Simulation summary

Calculations on ferruccite (NaBF4) (space group Cmcm) with BLYP yield an a of 6.997 Å, a cell parameter along the b axis of 6.431 Å and a unit-cell parameter c of 6.961 Å. When it is measured, a = 6.842, b = 6.272, c = 6.795 Å (293 K, synchrotron powder XRD, on the paper's own axes). Calculations on O11Pr2Te4 (space group C2/c) with SCAN yield an a of 12.716 Å, a cell parameter along the b axis of 5.253 Å, a unit-cell parameter c of 16.405 Å and an angle between the a and c axes of 105.61 °. Calculations on Sr2Bi2O5 (space group Pnma) with HSE yield an a of 14.582 Å, a cell parameter along the b axis of 6.167 Å and a unit-cell parameter c of 7.677 Å. Experimentally, Sr2Bi2O5 (Pnma) has a = 14.293, b = 6.172, c = 7.651 Å (XRD, on the paper's own axes). Calculations on BiO12Pb3V3 (space group Cc) with RPBE yield an a of 11.261 Å, a cell parameter along the b axis of 15.966 Å, a unit-cell parameter c of 9.711 Å and an angle between the a and c axes of 125.40 °. With r²SCAN, we obtain for Cs2Se8Sn3Zn (space group P2_12_12_1) an a of 7.903 Å, a cell parameter along the b axis of 13.038 Å and a unit-cell parameter c of 18.672 Å. Experimentally, it has a = 7.815, b = 12.653, c = 18.375 Å (293 K, diffraction, on the paper's own axes). Calculations on barium nickel fluoride (BaNiF4) (space group Cmc2_1) with r²SCAN yield an a of 4.162 Å, a cell parameter along the b axis of 14.416 Å and a unit-cell parameter c of 5.785 Å. Experimentally, it has a = 4.14 Å (on the paper's own axes). Calculations on B2 GaRh with GGA-PBEsol yield an a of 2.996 Å. As measured, it has a = 3.01 Å (CsCl type). With rVV10, we obtain for spinel tin nitride (space group Fd-3m) an a of 9.206 Å. Experiment gives it a = 9.014 Å (powder X-ray diffraction). With BEEF-vdW, we obtain for GdPdBi (space group F-43m) an a of 6.848 Å. Experiment gives GdPdBi (F-43m) a = 6.691 Å (300 K, powder X-ray diffraction). Calculations on CoSn-type PbRh with vdW-DF2 yield an a of 5.973 Å and a unit-cell parameter c of 4.677 Å. As measured, it has a = 5.678, c = 4.428 Å (CoSn type, X-ray diffraction). Calculations on beryllium carbide (Be2C) (space group Fm-3m) with r2SCAN+D4 yield an a of 4.311 Å. As measured, it has a = 4.33 Å (diffraction). With r2SCAN+D3, we obtain for zincite (zinc oxide) an a of 3.225 Å and a unit-cell parameter c of 5.191 Å. In the lab, it shows a = 3.25, c = 5.207 Å (wurtzite, synchrotron powder XRD). With BEEF-vdW, we obtain for AgRb2S4V (space group Fddd) an a of 5.922 Å, a cell parameter along the b axis of 13.766 Å and a unit-cell parameter c of 23.851 Å. Measurements on it find a = 5.82, b = 13.359, c = 23.184 Å (diffraction, on the paper's own axes). Calculations on Ba2O8V2Zn (space group P2_1/c) with r2SCANh yield an a of 7.931 Å, a cell parameter along the b axis of 16.173 Å, a unit-cell parameter c of 6.140 Å and an angle between the a and c axes of 90.44 °. With r²SCAN, we obtain for distorted rutile molybdenum dioxide an a of 5.537 Å, a cell parameter along the b axis of 4.873 Å, a unit-cell parameter c of 5.637 Å and an angle between the a and c axes of 120.24 °. As measured, it has a = 4.86, c = 2.79 Å (distorted rutile, rutile-type subcell of distorted structure, on the paper's own axes). With revPBE, we obtain for MnB4 (space group P21/c) an a of 5.460 Å, a cell parameter along the b axis of 5.372 Å, a unit-cell parameter c of 5.493 Å and an angle between the a and c axes of 114.77 °. In the lab, it shows a = 5.896, b = 5.367, c = 5.503 Å (monoclinic, P2_1/c setting, powder XRD, on the paper's own axes). With LAK, we obtain for Ruddlesden-Popper Sr2TiO4 (space group I4/mmm) an a of 3.915 Å and a unit-cell parameter c of 12.716 Å. In the lab, Sr2TiO4 (I4/mmm) shows a = 3.884, c = 12.589 Å (295 K, powder XRD). Calculations on 1T-vanadium(II) chloride with rVV10 yield an a of 3.545 Å and a unit-cell parameter c of 5.789 Å. Experiment gives it a = 3.601, c = 5.835 Å (CdI2 type). Calculations on Ru2TiSi (space group Fm-3m) with DFT-LDA yield an a of 5.897 Å. Experiment gives it a = 5.96 Å (L2_1, powder, XRD Rietveld refinement). With r2SCAN0, we obtain for Co2B (space group I4/mcm) an a of 5.164 Å and a unit-cell parameter c of 4.182 Å. In experiments on Co2B (I4/mcm), a = 4.997, c = 4.213 Å (tetragonal I4/mcm, 0 K). With r2SCAN+D4, we obtain for rutile MnF2 (space group P42/mnm) an a of 4.854 Å and a unit-cell parameter c of 3.290 Å. In experiments on MnF2 (P42/mnm), a = 4.87, c = 3.28 Å (rutile). With HSE, we obtain for Cs2MgSe8Sn3 (space group P2_12_12_1) (remark: it relaxed far from the starting structure) an a of 7.996 Å, a cell parameter along the b axis of 13.806 Å and a unit-cell parameter c of 18.772 Å. Measurements on it find a = 7.905, b = 12.766, c = 18.474 Å (293 K, diffraction, on the paper's own axes). Calculations on Heusler Co2SnTi (space group Fm-3m) with r²SCAN yield an a of 6.064 Å. Experimentally, it has a = 6.077 Å. Calculations on YFe3 (space group R-3m) with revPBE yield an a of 5.163 Å and a unit-cell parameter c of 24.510 Å. Experimentally, it has a = 5.133, c = 24.6 Å (PuNi3 type). With r2SCAN+D3, we obtain for CeB4 (space group P4/mbm) an a of 7.150 Å and a unit-cell parameter c of 4.059 Å. Experiment gives CeB4 (P4/mbm) a = 7.202, c = 4.093 Å (tetragonal). Calculations on sodium triborate (NaB3O5) (space group P2_1/c) with B3LYP yield an a of 9.185 Å, a cell parameter along the b axis of 11.096 Å, a unit-cell parameter c of 12.167 Å and an angle between the a and c axes of 91.37 °. With GGA-PBEsol, we obtain for alpha-MnMoO4 (space group C2/m) an a of 10.370 Å, a cell parameter along the b axis of 9.362 Å, a unit-cell parameter c of 7.088 Å and an angle between the a and c axes of 107.21 °. Experimentally, it has a = 10.469, b = 9.516, c = 7.143 Å (single crystal, single-crystal X-ray diffraction, on the paper's own axes). With B3LYP, we obtain for UB2 (space group P6/mmm) an a of 3.133 Å and a unit-cell parameter c of 4.092 Å. In the lab, it shows a = 3.136, c = 3.988 Å (AlB2 type). With r²SCAN, we obtain for η-AuSn4 (space group Ccce) an a of 6.550 Å, a cell parameter along the b axis of 11.928 Å and a unit-cell parameter c of 6.540 Å. In the lab, AuSn4 (Ccce) shows a = 6.547, b = 11.757, c = 6.496 Å (X-ray diffraction, on the paper's own axes). Calculations on FeB-type thorium monosilicide with RPBE yield an a of 8.015 Å, a cell parameter along the b axis of 4.153 Å and a unit-cell parameter c of 5.928 Å. In the lab, ThSi (Pnma) shows a = 7.88, b = 4.15, c = 5.89 Å (diffraction, on the paper's own axes). Calculations on iodine monochloride (ICl) (space group P2_1/c) with r²SCAN yield an a of 12.528 Å, a cell parameter along the b axis of 4.435 Å, a unit-cell parameter c of 11.821 Å and an angle between the a and c axes of 114.58 °. With B3LYP, we obtain for calcite-type GaBO3 (space group R-3c) an a of 4.599 Å and a unit-cell parameter c of 14.391 Å. Experimentally, it has a = 4.571, c = 14.192 Å (single crystal, 293 K, single-crystal X-ray diffraction).